With PBEsol, we obtain for Lu4Au3Li in P4/mmm a B0 of 73 GPa.
Calculations on rhombohedral Ba2BiSbO6 with DD-RSH-CAM yield a computed band-gap energy of 3.66 eV.
Calculations on LaY2Ga in P4/mmm with PET-MAD-S 1.6 (machine-learned potential) yield a frequency of the lowest Γ-point optical mode (negative values denote imaginary frequencies) of 75.06 cm⁻¹.
With PBEsol, we obtain for MgGa5 in R32 a unit-cell parameter a of 5.055 Å, a lattice constant c of 14.64 Å, a density ρ of 5.731 g/cm³ and an average nearest-neighbor distance ⟨dNN⟩ of 2.918 Å.
Calculations on Mg2Al2Te4Se in P-3m1 (ε_[1-100] = +1%, uniaxial) with HSE06+D3 (remark: doubtful: the cell may not be fully relaxed; without LO-TO splitting) yield a maximum zone-center phonon frequency (no LO-TO splitting) of 420 cm⁻¹.
Calculations on BaSrO4 in Cmmm (+1% biaxial strain in the (100) plane, other dimensions held) with RS-DDH yield a computed band-gap energy of 5.50 eV.
Calculations on Ag2InAlSe4 in I-4 with PBE0-1/3 yield a computed min. direct gap of 2.817 eV.
Calculations on Ti2CoSi in F-43m (at the lattice parameters of Ti2CoGa) with PBEsol+DMFT yield a max. long-lived d moment (PM state) of 1.287 μ_B and a largest instantaneous d-shell moment m_inst of 1.986 μ_B.
Calculations on TiRhSn in P63/mmc with PBEsol (remark: without LO-TO splitting) yield a maximum zone-center phonon frequency (no LO-TO splitting) of 269 cm⁻¹.
With PBEsol, we obtain for strontium orthoplumbate in Cmce a ΔHf of -2.08 eV atom⁻¹. Measurements on Sr2PbO4 (Pbam) find a formation enthalpy of -1565 kJ/mol, or -2.317 eV/atom (powder, 298.15 K, isoperibol solution calorimetry in 6M HCl).
With r2SCAN, we obtain for Cd2Be2S3Se in R3m (ε_[1-100] = -0.5%, uniaxial) (remark: without LO-TO splitting) a maximum zone-center phonon frequency (no LO-TO splitting) of 614 cm⁻¹.
Calculations on cubic CaSiO3 perovskite in Pm-3m with r2SCAN yield an ε(0) of 19.9. In the lab, CaSiO3 (wollastonite, P-1) shows a static permittivity of 6.6.
Calculations on Zr3BN in R-3 with SevenNet-l3i5 (machine-learned potential) yield a GH of 54.19 GPa, an isotropic Young's modulus in the Voigt–Reuss–Hill (VRH) scheme of 146.7 GPa, an elastic stiffness constant C11 of 231.5 GPa, an elastic stiffness constant C12 of 134.6 GPa, an elastic stiffness constant C13 of 136.5 GPa and an elastic stiffness constant C33 of 228.5 GPa.
With RPA@r²SCAN, we obtain for ZrCo2Si2 in I4/mmm a ΔHf of -0.70 eV atom⁻¹.
With r²SCAN+SOC, we obtain for Hf3ScTi4As4 in I4mm a computed band-gap energy of 0.00 eV.
With LDA, we obtain for TiZr3Mo2C3 in P3m1 (remark: doubtful: it includes the strain energy of another functional's geometry) a ΔHf of -0.47 eV atom⁻¹.
Calculations on VTaGe4 in C2/m with r2SCAN yield an electronic density of states near the Fermi level (within about 0.2 eV) of 0.337 states/eV per atom.
With HSE06, we obtain for Be3Hg2ZnS6 in P3m1 (-3.6% (0001) biaxial strain, out-of-plane dimension fixed) a computed band-gap energy of 0.81 eV.
Calculations on Ti6BAs2 in P-62m (at the lattice parameters of Ti6BP2) with PBEsol yield a basal-plane resistivity due to electron-phonon scattering at 300 K of 67.69 μΩ-cm, a phonon-limited resistivity along the c axis at 300 K of 12.05 μΩ-cm, an electron-phonon coupling parameter of 0.124 and an electron mean free path at 300 K of 11.48 nm.
Calculations on VNbCN in R-3m with PBEsol yield a B0 of 315 GPa.
With PBEsol, we obtain for HfGe2TiO8 in Cmmm a ΔHf of -2.55 eV atom⁻¹.
With r2SCAN, we obtain for GdYIr3Ga in R3m a net spin moment of 1.19 μB/atom.
Calculations on GeSi6C in P3m1 (+1.5% (0001) biaxial strain, out-of-plane dimension fixed) with PET-MAD-S 1.6 (machine-learned potential) yield an E_strained − E_unstrained of 5.601 meV atom⁻¹ and an average in-plane stress (σxx + σyy)/2 (tensile > 0) of 3.239 GPa.
With r2SCAN, we obtain for RbLuO2 in P6_3/mmc an ε(0) of 13.8.